Computed values

intermetallic CdRh$_2$In in Fm-3m was studied in DFT-HSE06, where its density of states within about 0.2 eV of the Fermi level equals 0.295 states/eV per atom and its mean Fermi velocity equals 7.463 10⁵ m/s. Within DFT-HSE06, K2PdO2 in Cmc21 is found to have a mean electron mass of 1.76 m_e. strontium nickel arsenide (SrNi$_2$As$_2$) in I4/mmm (biaxial ε$_∥$ = -1.5%, (100) plane) was studied in DFT-HSE06 (remark: without LO-TO splitting), where its top optical phonon equals 240 cm-1. Within DFT-PBEsol, MgZnGeS4 in I-4 (+2.4% uniaxial strain along [110]) is found to have a volume of 21.4 Å³/atom. BaCoOS in P2$_1$/m was studied in rev-vdW-DF2, where its largest spin moment on one atom equals 2.013 μB. Measurements on BaCoOS (Cmcm) find an ordered moment of 2.75 μB (for Co, at 3.5 K, by neutron diffraction, on a powder). radium calcium selenide (RaCaSe$_2$) in R-3m was studied in DFT-r2SCAN, where its mean electron mass equals 0.42 m_e. Within OFR2, Ge$_2$S$_2$Sb$_2$Te$_3$ in R3m (remark: doubtful: it includes the strain energy of another functional's geometry) is found to have an energy of formation of -0.10 eV/atom. Within DFT-HSE06, intermetallic Ni$_3$Zn$_3$Ga in R-3m is found to have a bulk modulus of 131 GPa. Within DFT-PBEsol, NaBaLaCl6 in P3 (on the lattice of NaBaLaBr6) (remark: without LO-TO splitting) is found to have a top optical phonon of 193 cm-1. Within rVV10, WMo2S4Te2 in Cm (+2% uniaxial strain along [010], other dimensions held) is found to have a mean distance to the nearest neighbour of 2.502 Å, a shortest distance from S to its first shell of neighbours of 2.415 Å and a longest distance from S to its first shell of neighbours of 2.471 Å. CdMgSTe in P3m1 (+1% strain applied along the [0001] axis) was studied in optPBE-vdW, where its lowest optical phonon at the zone centre (negative if imaginary) equals 39.28 cm⁻¹. Within PET-OMAD-S (machine-learned potential), indium aluminum gallium phosphide (In$_3$Al$_2$GaP$_6$) in C2/m is found to have an energy of formation of -0.13 eV/atom.